First-principles data

| Compound | Space group | Case | observed | Functional | Remark | Result |
|---|---|---|---|---|---|---|
| cubic Ta₃NbCo₈Al₄ | Pm3̄m, no. 221 | - | - | DFT-PBEsol | - | formation energy -0.5 eV per atom |
| orthorhombic NpSi | Cmcm, no. 63 | - | - | DFT-HSE06 | - | calculated band gap 0.0 eV |
| tetragonal Ag₂HgSnTe₄ | I4̄2m, no. 121 | neutral Te-on-Ag antisite defect (Te_Ag), 32-atom cell, from the pure elements | - | DFT-HSE06 | doubtful: it includes the strain energy of another functional's geometry | formation energy 2.0 eV |
| rhombohedral MgCd₂ZnS₄(112̄0) | R3m, no. 160 | 6.0 Å film | - | DFT-PBEsol | - | surface energy 0.5 J/m² |
| monoclinic PdAuAg(100) | C2, no. 5 | 6.9 Å film | - | EAM (force field) | - | surface energy 1.1 J/m² |
| tetragonal LuPb₂(100) | I4/mmm, no. 139 | 7.7 Å film | - | HISS | - | work function 3.7 eV |
| TiAl2 | Cmmm | - | - | v2-sregTM | - | density of states within about 0.4 eV of the Fermi level 0.477 states/eV per atom |
| Ti2N2S | Cmc21 | - | - | DFT-r2SCAN | - | formation energy -1.5 eV per atom |
| α-NaVO3 | C2/c | (110) surface, 13.8 Å film | bulk NaVO3 (C2/c): band gap = 3.1 eV (powder, 295 K, diffuse reflectance) | DFT-HSE06 | - | calculated smallest direct gap 4.592 eV |
| orthorhombic SrMg₄Ga₂ | Cmmm, no. 65 | - | - | DFT-PBEsol | without LO-TO splitting | highest zone-center phonon 253 cm⁻¹ |
| rhombohedral Mn₃Fe₂Co₂(112̄0) | R3m, no. 160 | 6.0 Å film | - | DFT-PBEsol | doubtful | work function 4.3 eV |
| RhBr3 | - | Te substituting for Br in a sheet, 1 in 24 | - | DFT-HSE06 | doubtful | ionization energy 7.0 eV |
| CoCu3Sn6 | P21/c | (001) surface, 9.1 Å film | - | DFT (LDA) | - | density of states within about 0.2 eV of the Fermi level 0.452 states/eV per atom |
| monoclinic Ni₅Al₂Ge | C2/m, no. 12 | Cu on the Al site (Cu_Al), 1 in 8 | - | r2SCAN+rVV10 | doubtful: it includes the strain energy of another functional's geometry | substitution energy 0.8 eV |
| orthorhombic In₂Al₂PSbAs₂ | Cmm2, no. 35 | - | - | DFT (LDA) | - | formation energy -0.3 eV per atom |
| orthorhombic V₂Rh₃(010) | Immm, no. 71 | 7.1 Å film | - | HISS | doubtful: it includes the strain energy of another functional's geometry | surface energy 2.8 J/m² |
| beta-silicon nitride | P6₃/m, no. 176 | Nb on the Si site (Nb_Si), 1 in 18 | undoped Si3N4 (amorphous): band gap = 5.0 eV (298 K) | DFT-HSE06 | - | calculated widest gap near the Fermi level 2.055 eV; calculated gap between filled and empty levels 1.946 eV; net spin moment of the cell 1 μB; largest spin moment on one atom 0.703 μB |
| orthorhombic Al₄P₃As | Amm2, no. 38 | neutral P vacancy (V_P) (site 3 of 4), 32-atom cell, from the pure elements | - | PBEsol+D3 | doubtful: it includes the strain energy of another functional's geometry | formation energy 4.2 eV |
| tetragonal NiAu₂Zn(110) | P4mm, no. 99 | 8.1 Å film | - | DFT-r2SCAN | - | work function 4.9 eV |
| monoclinic Mo₄ReS₉Te | Cm, no. 8 | 2D sheet, 1 layer | - | r2SCAN+D3(BJ) | - | mean distance to the nearest neighbour 2.411 Å; height between the outermost atoms 3.618 Å; lattice constant a 3.239 Å; lattice constant b 27.67 Å |
| AgCd2GaSe4 | I-42m | (100) surface, 9.0 Å film | bulk AgCd2GaSe4 (Pmn21): band gap = 1.7 eV (293 K, optical absorption edge) | DFT-PBEsol | - | calculated smallest direct gap 1.257 eV |
| monoclinic RuPtO₄(010) | P2₁/c, no. 14 | 6.7 Å film | - | DFT-r2SCAN | - | mean distance to the nearest neighbour 1.925 Å; distance between the film's outermost nuclei 6.428 Å; shortest distance between two atoms 1.859 Å |
| cubic GdHg(110) | Pm3̄m, no. 221 | 10.4 Å film | - | DFT-PBEsol | - | mean distance to the nearest neighbour 3.151 Å; distance between the film's outermost nuclei 7.848 Å; shortest distance between two atoms 3.141 Å |
| Fe₂NiGa inverse Heusler alloy(110) | - | 4.0 Å film | - | DFT-PBEsol | - | magnetic moment 1.4 μB per atom |